According to r2SCAN meta-GGA, the Mn-Ru-Pt-Al compound MnRuPtAl (F4̄3m) has an elastic stiffness constant C12 of 157.0 GPa, an elastic stiffness constant C44 of 132.8 GPa, a highest spin moment of any atom of 3.780 Bohr magnetons, a Poisson's ratio νH in the Hill approximation of 0.282, a polycrystalline longitudinal elastic wave velocity vl of 5.526 km/s and a transverse sound velocity vt of the polycrystalline aggregate of 3.042 km/s. At the DFT (PBEsol) level, the Y-Ni-Cu compound YNi₄Cu (F4̄3m) shows a K0 of 161 GPa. According to RS-DDH, ScIn₂AlN₄ (scandium indium aluminum nitride) (Cmmm) has a calculated energy gap of 1.98 eV. At the evGW0@r2SCAN level, CsK4CuO2S (P4/mmm) shows a calculated direct band gap of 2.959 eV. At the PET-OMat-S (machine-learned potential) level, the Ag-Cu-Sn compound Ag₂CuSn (P4/mmm) shows an enthalpy of formation of 0.06 eV per atom. At the DFT (PBEsol) level, LiTlRuH₆ (lithium thallium ruthenium hydride) (P312) shows a lowest ω_opt(Γ) (< 0 if imaginary) of 84.13 1/cm. According to SevenNet-l3i5 (machine-learned potential), KNaTl₂I₄ (potassium sodium thallium iodide) (P2/m) (-3% [100] uniaxial strain) has an energy relative to the unstrained structure of 0.954 meV/atom and a uniaxial stress (tension positive) of -0.229 GPa. According to PET-MAD-S 1.6 (machine-learned potential), stannite-type SnCdCu₂Te₄ (+2.25% [100] uniaxial strain) (remark: without LO-TO splitting) has a top zone-centre optical mode of 180 1/cm. Measurements on unstrained SnCdCu2Te4 (I-42m) find a highest zone-centre phonon of 196 cm⁻¹ (powder, Raman).